First-principles data

[rev-vdW-DF2] rock-salt cesium fluoride in Fm-3m: V/N = 27.7 Å³ per atom [measured: volume 27.11 Å³/atom (diffraction)]
[PBEsol] MgCd2ZnO4 in Pm, +3% uniaxial strain along [001] (remark: doubtful): hole effective mass (harmonic mean over directions) = 0.352 m₀
[EAM (force field)] cubic CoTi in Pm-3m, at 6 GPa: V/N = 13.6 Å³ per atom
[PBE] LaSnPb2 in P4/mmm: length of lattice vector a = 4.922 Å, unit-cell parameter c = 4.938 Å, mass density = 9.328 g/cc, average nearest-neighbour interatomic distance = 3.480 Å
[PBE+D4] rhombohedral TlGaSeTe in R3m, +3.6% shear strain between [1-100] and [0001] (remark: doubtful: the cell may not be fully relaxed): strain-induced change in total energy = 1.545 meV per atom, shearing stress = 0.572 GPa
[AM05] cubic K2TaSbO6 in Fm-3m: calculated band gap = 1.91 eV
[HSE06@PBE] Ge2ZrHfO6 in P4/mmm: calculated lowest direct band-gap energy E_dir = 2.739 eV
[optB88-vdW] orthorhombic SnSi2Ge3 in C222 (remark: doubtful: it includes the strain energy of another functional's geometry): heat of formation = 0.08 eV atom⁻¹
[PBE0] monoclinic MgZnFe2F10 in C2 (remark: not the ground state): magnetization M = 0.71 μB/atom
[PBE] orthorhombic WTiO4 in Cmmm, +0.75% uniaxial strain along [001]: V/N = 11.0 Å³ per atom
[SevenNet-l3i5 (machine-learned potential)] tetragonal Sr2RuSnO6 in P4/mmm: V/N = 13.3 Å³ per atom
[PET-OMat-S (machine-learned potential)] orthorhombic Zr3Ta3Ga4 in Amm2, +1.6% biaxial strain in the (001) plane: V/N = 18.7 Å³ per atom
[PBE] orthorhombic indium oxyfluoride in Fddd, +1.5% biaxial strain in the (010) plane, other dimensions held: direction-averaged in-plane stress σip (positive for tension) = 4.168 GPa
[CHGNet 0.3.0 (machine-learned potential)] K2WOF4 in Cmcm: V/N = 18.5 Å³ per atom
[PBE+D3(BJ)] monoclinic GaSbSeTe2 in C2/m: near-Fermi-level density of states (DOS, window half-width ≈ 0.2 eV) = 0.345 states/eV per atom
[PBE] orthorhombic KBiNb2O6 in Amm2 (remark: doubtful: it includes the strain energy of another functional's geometry): heat of formation = -2.06 eV atom⁻¹
[LDA] ZrTi2FeNi2 in P21/m, -1% biaxial strain in the (001) plane: near-Fermi-level density of states (DOS, window half-width ≈ 0.4 eV) = 0.756 states/eV per atom
[PBEsol] Sb4S3SeTe2, free-standing 2D crystal, -1.2% uniaxial strain in its plane, at right angles to a shortest lattice vector: resulting in-plane strain in the transverse direction = 0.341 %
[PET-OMat-S (machine-learned potential)] Mg5Al3 in C2: heat of formation = 0.03 eV atom⁻¹
[SevenNet-l3i5 (machine-learned potential)] Ti4VCN4 in R3m, +1.5% biaxial strain in the (0001) plane: strain-induced change in total energy = 5.659 meV per atom, direction-averaged in-plane stress σip (positive for tension) = 6.289 GPa
[PBEsol] tetragonal KCuVN2 in P-4m2, -0.5% biaxial strain in the (001) plane (remark: doubtful): magnetization M = 0.15 μB/atom
[LDA] monoclinic PdPtTe2Se2 in P2/m, on the lattice of PdNiTe2Se2: calculated band gap = 0.00 eV
[PBEsol] trigonal AuInSe2 in P3m1, on the lattice of AuInS2: near-Fermi-level density of states (DOS, window half-width ≈ 0.2 eV) = 0.192 states/eV per atom, Fermi velocity averaged over the Fermi surface = 3.643 10⁵ m/s
[SCAN] BaCaZr2O6 in I-42m: hole effective mass (harmonic mean over directions) = 1.357 m₀